Calculated properties

- SnCdPb3Te5 [R3m], (0001) in-plane biaxial strain of +1.6%: DFT-HSE06 calculated smallest direct gap 0.980 eV
- Zn2NiSc3 [P-3m1]: DFT-r2SCAN density 5.128 g/cm³, mean distance to the nearest neighbour 2.810 Å, lattice constant a 4.620 Å, lattice constant c 5.680 Å, mean distance from the Ni site to its 8 nearest neighbours 2.816 Å
- Au2Nb3 [I4/mmm], (001) in-plane biaxial strain of +0.5%: DFT-r2SCAN volume 17.8 Å³/atom; vs measured: unstrained Au2Nb3 (I4/mmm): volume 17.34 Å³/atom (diffraction)
- NbPtCu4 [F-43m]: PET-MAD-S 1.6 (machine-learned potential) volume 12.8 Å³/atom